Computed values

Formula  Symmetry  Case  Functional  Remark  Result  experimental value
Cr3VAl4  No. 123  -  r2SCAN  -  energy of formation -0.1 eV/atom  -
Y2Co4SiGe  Amm2  spins ferromagnetic  PBEsol  -  volume 15 Å³/atom  -
Sr2Sc2O5  No. 123  -1% uniaxial strain parallel to [100]  SCAN+rVV10  -  energy relative to the unstrained cell 0.144 meV/atom; uniaxial stress, positive in tension -0.378 GPa  -
Lu2TaNbN4O2  Pm  -  HSE06  -  calculated band gap 3.6 eV  -
Ti7Bi  No. 139  -  RPA@r2SCAN  -  energy of formation -0.1 eV/atom  -
TaW3  Immm  +3% biaxial strain in the (100) plane  r2SCAN  -  density of states within about 0.2 eV of the Fermi level 0.393 states/eV per atom; mean Fermi velocity 7.187 10⁵ m/s; energy relative to the unstrained cell 46.11 meV/atom; mean in-plane stress, positive in tension 14.37 GPa  -
Pt4CoAl5  No. 123  -  PBEsol  -  net moment 0.1 μB/atom  -
Fe2Ir5  Immm  -  HSE06  not the ground state  calculated band gap 0.0 eV  -
ZrRe2Pd9  P4/mmm  -  PET-OMat-S (machine-learned potential)  -  elastic constant C44 98.27 GPa; Poisson's ratio (Hill average) 0.322; longitudinal speed of sound in a polycrystal 4.729 km/s; transverse speed of sound in a polycrystal 2.426 km/s; elastic Debye temperature 323.6 K  -
Nb2NiAl3  No. 194  -  MACE-MPA-0 (machine-learned potential)  -  shear modulus (Hill average) 96.84 GPa; Young's modulus (Hill average) 242.1 GPa; elastic constant C11 300.5 GPa; elastic constant C12 92.62 GPa; elastic constant C13 94.34 GPa; elastic constant C33 290.0 GPa  -
Ca2Zn2S3Se  No. 156  -  LDA  -  calculated band gap 1.4 eV  -
C18H16N2O4  No. 2  P = 1.5 GPa  HSE06+D3(BJ)  doubtful  mean electron mass 2.63 m_e  -
Cs3RbOI2  No. 71  lattice fixed to that of Cs3RbOBr2  TASK  -  calculated smallest direct gap 3.014 eV  -
Rh4Sb4SeS3  R3  +3% biaxial strain in the (0001) plane  SCAN0  -  calculated band gap 2.1 eV  -
SeO2  No. 15  -  rev-vdW-DF2  doubtful: it relaxed to a cell whose proportions differ from the given one's by over 8%  hole mass (harmonic mean over directions) 1.714 m_e  -
delafossite LaCuO2  No. 166  biaxial ε∥ = +3%, (11-20) plane  HSE06  -  volume 19 Å³/atom  unstrained LaCuO2 (R-3m): volume 18.10 Å³/atom (diffraction)
CuSiBiS  R3m  -  r2SCAN  -  calculated band gap 0.3 eV  -
Mg2AsBiO6  No. 146  -  MACE-MPA-0 (machine-learned potential)  -  lowest optical phonon at the zone centre (negative if imaginary) 117.8 cm⁻¹  -
SrFeAlSe4  No. 125  P = 1 GPa  PBEsol  -  volume 25 Å³/atom  -
La2Au4Zn2AlGa  No. 21  shear strain of +1.8% between the [100] and [010] directions  GAM  doubtful: the k-mesh, or the interpolation on it, may be too coarse  density of states within about 0.2 eV of the Fermi level 0.718 states/eV per atom  -
PbGe14Si  No. 156  P = 3 GPa  r2SCAN+rVV10  -  density of states within about 0.4 eV of the Fermi level 0.106 states/eV per atom  -
MgSnF6  P312  -  r2SCAN+D3(BJ)  -  volume 12 Å³/atom  -
NiAgB2Br8  No. 164  -  vdW-DF-C09  doubtful: it includes the strain energy of another functional's geometry  energy of formation -0.5 eV/atom  -
In3Al2N3As2  Cm  -  PBEsol  -  calculated band gap 0.0 eV  -
IrCu5  No. 123  -  BEEF-vdW  -  volume 13 Å³/atom  -
MnPtNi2  No. 123  -  PBEsol+SOC  -  density of states within about 0.2 eV of the Fermi level 1.054 states/eV per atom; largest spin moment on one atom 3.265 μB; largest orbital moment on one atom, in size 0.073 μB  -
Hf3MnPd12  P4/mmm  +3% shear strain between [001] and [110]  HISS  -  calculated band gap 0.0 eV  -
K2AgAuSe2  No. 12  -  HSE06  doubtful: the result may have an error that comes from the set-up or the analysis  mean electron mass 0.60 m_e  -
PbB2HfO6  No. 148  -  HSE06  doubtful  mean electron mass 0.98 m_e  -
Na2TlBr3  No. 71  -  PBEsol  -  density 4.593 g/cm³; mean distance to the nearest neighbour 2.980 Å; lattice constant a 4.288 Å; lattice constant b 6.281 Å; lattice constant c 13.16 Å; mean distance from the Na site to its 6 nearest neighbours 3.041 Å  -
Pb4GeSi7  No. 156  P = 8 GPa  LDA  -  density of states within about 0.4 eV of the Fermi level 0.295 states/eV per atom  -
Lu3Ru2Al  P4/mmm  -1.2% biaxial strain in the (001) plane  PBEsol  -  calculated band gap 0.0 eV  -